Simulation summary

Bi(N3)3 in P-1
functional: r²SCAN+rVV10
volume: 13 A^3/atom

Pr3Tm3AuBi2 in P-62m, hexagonal
functional: r2SCAN
remark: 4f levels left out
calculated energy band gap: 0.0 eV

Cr3O4(OH)2 in C2/m, monoclinic
functional: r²SCAN+U
magnetization M: 0.7 μ_B/atom

CdTe in P6422, hexagonal
functional: PBE
volume: 32 A^3/atom
measured: CdTe (F-43m): volume = 34.01 Å³/atom (diffraction)